Simulation summary

formula & space group & case & experiment & theory & result \\
\hline
orthorhombic Ir$_{6}$Zn$_{3}$ZrAl$_{2}$ & Immm & - & - & r2SCAN & DOS near E$_{F}$ (about ±0.4 eV) 0.214 states/eV per atom; maximum phonon frequency at Γ (simulation cell) 326.4 cm^-1; Ir$_{2}$ZnAl–Ir$_{2}$ZnZr mixing energy (Fm-3m endmembers as reference) -2.377 meV per atom \\
tetragonal KCu$_{2}$SbSe$_{4}$ & I-42m & - & - & PBEsol & D$_{calc}$ 4.840 g cm⁻³; average distance from each atom to its closest neighbor 2.540 Å; unit cell dimension a 6.411 Å; c-axis length 10.08 Å; mean Cu-site bond distance (CN = 4) 2.451 Å \\
ε-TiO & - & under biaxial strain of +4.5% in the (0001) plane & - & HSE12 & DOS near E$_{F}$ (about ±0.2 eV) 0.075 states/eV per atom; energy relative to the unstrained structure 58.79 meV per atom; avg. in-plane stress (+ = tension) 19.60 GPa \\
monoclinic Cu$_{2}$ZnSiSSe$_{3}$ & Cm & under biaxial strain of -0.8% in the (001) plane & - & HSE06 & theoretical energy gap 1.8 eV \\
chalcopyrite MgSiP$_{2}$ & I-42d & -2.25% strain applied along the [001] axis & unstrained MgSiP2 (chalcopyrite, I-42d): band gap 2.34 eV (UV-vis-NIR transmittance) & DD-r2SCANH & theoretical direct band gap 2.015 eV \\
Fe4Al3GaGe4 & I4mm & - & - & r2SCAN & unit cell dimension a 5.577 Å; c-axis length 10.88 Å; D$_{calc}$ 6.521 g cm⁻³; average distance from each atom to its closest neighbor 2.439 Å \\
trigonal ZnHg$_{5}$Se$_{4}$Te$_{2}$ & P3m1 & - & - & r2SCAN & formation energy from the elements -0.3 eV atom⁻¹ \\
orthorhombic ordered Cd$_{0.75}$Zn$_{0.25}$Se & Amm2 & - & - & Stillinger-Weber (force field) & lowest optical-branch frequency at the BZ center (negative for an imaginary mode) 73.46 cm^-1 \\